Computed values

crystal	space group	system	theory	remark	result	measured
Li$_{2}$SnSe$_{3}$	Cc	-	HSE	-	calculated band gap 2.17 eV	-
Fe5Co4Ge	C2/m	-	r²SCAN	-	net magnetization 2.06 Bohr magnetons per atom	-
Zn$_{3}$MnFe$_{8}$O$_{16}$	P$\bar{4}$m2	-	PBEsol+DMFT at 600 K	-	magnetic-ion share of the DMFT DOS at the gap edge where that share is smaller (0 if gapless or if a wide band sets the gap) 44 %	-
Ti$_{9}$O$_{2}$N$_{4}$	P$\bar{3}$c1	(11$\bar{2}$1) slab	r²SCAN	-	specific surface energy 2.47 J m-2	-
B	Pnnm	-	r²SCAN	-	shear modulus 247 GPa; modulus of elasticity in tension 544 GPa	B (amorphous): Young's modulus = 441 GPa; B (β-rhombohedral (R-105), R-3m): shear modulus = 203 GPa (sound velocity)
α-MnMoO4	C2/m	double counting: following, bands: r2scan, kelvin: 600	r2SCAN+DMFT at 600 K	-	relative spectral weight of the magnetic ions at the poorer edge of that gap 1 %	-
NbNi$_{12}$Sb$_{3}$	Pmm2	(100) slab, treated as non-magnetic	r²SCAN	-	specific surface energy 1.52 J m-2	-
Ti₄KN₅	R3̄m, #166	-	r²SCAN	-	B$_{0}$ 199 GPa	-
Sr2NdRuO6	P21/c	-	r²SCAN	4f levels left out	calculated band gap 1.21 eV	-
MnNi$_{2}$	Cmmm	(010) slab	r²SCAN	-	vacuum work function 4.41 eV	-
BeSiAsP	I212121	-	HSE	-	calculated E$_{g}$^dir 1.72 eV	-
delta-MoN	P6$_{3}$mc	-	PBEsol+DMFT at 600 K, paramagnetic	-	m*/m$_{DFT}$ from DMFT 1.12; linear specific-heat coefficient γ (DMFT, per f.u.) 1.7 mJ/(mol K²); DMFT instantaneous local magnetic moment 1.655 Bohr magnetons; long-time local moment from DMFT 0.07 Bohr magnetons; paramagnetic DMFT band gap 0.0 eV	band gap = 0 eV (a metal, no gap)